Stillinger-Weber (force field) gives Cd$_{3}$Se$_{2}$S (Cmc2$_{1}$, no. 36) a ΔE$_{mix}$ vs. P63mc CdS and P63mc CdSe of 2.348 meV/atom.

DFT-LDA predicts that cesium palladium iodide (CsPdI$_{3}$) (C2/m, no. 12) (remark: without LO-TO splitting) has an ω$_{max}$(Γ) of 227 cm⁻¹.

r2SCAN meta-GGA gives Ba$_{4}$N$_{2}$HBr (R$\bar{3}$m, no. 166) (-0.75% isotropic strain within the (0001) plane) an energy difference ΔE with respect to the unstrained lattice of 0.740 meV/atom and an average in-plane stress (σ$_{xx}$ + σ$_{yy}$)/2 (tensile > 0) of -0.596 GPa.

revPBE0 predicts that ordered In$_{0.5}$Al$_{0.5}$BN$_{2}$ (Pm, no. 6) (-1.5% [001] uniaxial strain) has a calculated energy band gap of 4.38 eV.

DFT (PBEsol) gives rubidium lanthanum mercury bromide (RbLaHgBr$_{6}$) (P312, no. 149) (P = 1 GPa) (remark: without LO-TO splitting) an ω$_{max}$(Γ) of 171 cm⁻¹.

HSE06 hybrid DFT gives hafnium molybdenum nitride (HfMo$_{2}$N$_{2}$) (Immm, no. 71) a ΔH$_{f}$ of -0.63 eV/atom.

DFT (PBEsol) predicts that ordered Mg$_{0.5}$Cd$_{0.25}$Zn$_{0.25}$Se (I$\bar{4}$2m, no. 121) has a Debye temperature (elastic) of 226.6 K.

HISS predicts that the Ta-Rh compound Ta$_{3}$Rh$_{5}$ (Cmmm, no. 65) has a calculated energy band gap of 0.00 eV.

r2SCAN+D3(BJ)-ATM gives ordered Cs$_{1.5}$Rb$_{0.5}$LiP (Pm, no. 6) a calculated energy band gap of 1.40 eV.

HSE06 hybrid DFT gives SrMoF6 (P312) (+1.6% biaxial strain in the (11-20) plane, other dimensions held) a mean nearest-neighbour distance of 2.012 Å, a minimum first-shell distance around Sr of 2.417 Å and a maximum first-shell Sr–neighbour separation r$_{max}$ of 2.489 Å.

HISS+SOC predicts that the V-Ru compound V$_{5}$Ru (Cmmm, no. 65) (-0.75% isotropic strain within the (100) plane) has a N(E) within ~0.2 eV of E$_{F}$ of 0.567 states/eV per atom, an energy difference ΔE with respect to the unstrained lattice of 1.779 meV/atom and an average in-plane stress (σ$_{xx}$ + σ$_{yy}$)/2 (tensile > 0) of -3.138 GPa.

SCAN predicts that aluminum cobalt boride (AlCoB) (P4/nmm, no. 129) has a calculated energy band gap of 0.00 eV.

HISS gives W$_{2}$HfS$_{2}$Se$_{4}$ (P3m1, no. 156) a calculated energy band gap of 0.00 eV.

HSE06 hybrid DFT predicts that niobium molybdenum silicide (Nb$_{2}$Mo$_{3}$Si) (Cmmm, no. 65) has a longitudinal sound velocity v$_{l}$ (polycrystalline) of 6.304 km/s, a polycrystalline shear wave velocity of 3.160 km/s and a Debye temperature (elastic) of 421.9 K.

DFT (PBEsol) predicts that MoCl3 (R-3c) has a min. optical phonon freq. at Γ (imag. as negative) of 110.1 cm⁻¹.

PET-OMAD-S+D3(BJ) (machine-learned potential) predicts that lithium barium silver arsenide (LiBa$_{2}$AgAs$_{2}$) (P$\bar{6}$m2, no. 187) has an atomic volume of 25.2 Å³ per atom.

r2SCAN meta-GGA predicts that CuAsSe (Pnma, no. 62) has a N(E) within ~0.4 eV of E$_{F}$ of 0.128 states/eV per atom.

HSE12s gives Nb2IrPt5 (I4/mmm) (-3% uniaxial strain along [100]) (remark: without LO-TO splitting) an ω$_{max}$(Γ) of 202 cm⁻¹.

DFT-LDA predicts that Mn$_{2}$YGeSi (I4mm, no. 107) has a N(E) within ~0.2 eV of E$_{F}$ of 0.589 states/eV per atom, a spin polarisation in the vicinity of the Fermi level of -9.27 % and a maximum local spin moment of 1.706 Bohr magnetons.

DFT (PBEsol) gives ilmenite-type calcium metastannate an atomic volume of 13.3 Å³ per atom. Experiment gives CaSnO3 (R-3) a volume of 13.29 Å³/atom (diffraction).

r2SCAN0 gives InRhF6 (R-3) an atomic volume of 13.1 Å³ per atom.

r2SCAN meta-GGA gives coloradoite (mercury(II) telluride) (-4.5% isotropic strain within the (001) plane) a ρ of 7.932 g/cm^3, a mean nearest-neighbour distance of 2.822 Å, a minimum first-shell distance around Te of 2.822 Å, a maximum first-shell Te–neighbour separation r$_{max}$ of 2.822 Å and a strain perpendicular to the (001) plane of 6.095 %. When unstrained HgTe (coloradoite, F-43m) is measured, the density is 8.07 g/cm³ (natural mineral).

revPBE0 gives lead tin sulfide (PbSnS$_{2}$) (R3m, no. 160) a min. optical phonon freq. at Γ (imag. as negative) of 36.43 cm⁻¹.

DFT (PBEsol) gives the Ti-Mo-Al compound Ti$_{3}$MoAl$_{2}$ (P$\bar{3}$m1, no. 164) a N(E) within ~0.2 eV of E$_{F}$ of 0.448 states/eV per atom, a G$_{H}$ of 70.07 GPa, a modulus of elasticity (Hill average) of 181.3 GPa, an elastic modulus C$_{11}$ of 257.4 GPa, an elastic modulus C$_{12}$ of 113.7 GPa and an elastic modulus C$_{13}$ of 75.75 GPa.

r2SCAN meta-GGA gives HfAu$_{2}$Cl$_{2}$Br$_{4}$ (C2/m, no. 12) (lattice parameters set to Tl$_{2}$HfCl$_{2}$Br$_{4}$ values) (remark: doubtful: two programs disagree under PBEsol) a mean nearest-neighbour distance of 2.537 Å and an avg. NN distance at the Au site (11 neighbors) of 3.485 Å.

r2SCAN meta-GGA predicts that Sc$_{2}$EuO$_{4}$I (P4/mmm, no. 123) (remark: doubtful) has a hole eff. mass (directional harmonic avg.) of 1.589 mₑ.

r2SCAN meta-GGA predicts that the Ti-Cu-Al compound TiCu$_{2}$Al$_{2}$ (I4/mmm, no. 139) has a ΔH$_{f}$ of -0.19 eV/atom.

PET-MAD-S 1.6 (machine-learned potential) predicts that KCdIrH6 (F-43m) has a min. optical phonon freq. at Γ (imag. as negative) of -31.17 cm⁻¹.

TASK gives ordered In$_{0.4}$Al$_{0.6}$P$_{0.2}$As$_{0.8}$ (I$\bar{4}$m2, no. 119) a hole eff. mass (directional harmonic avg.) of 0.267 mₑ.

HSE06 hybrid DFT predicts that ordered Ti$_{0.5}$Zr$_{0.5}$TaSi (I4mm, no. 107) (remark: without LO-TO splitting) has an ω$_{max}$(Γ) of 402 cm⁻¹.

SOGGA11 gives rhenium vanadium boride (ReVB$_{2}$) (Amm2, no. 38) an atomic volume of 9.9 Å³ per atom.

r2SCAN meta-GGA predicts that Cs2PdTe2 (Immm) has a ΔH$_{f}$ of -0.98 eV/atom.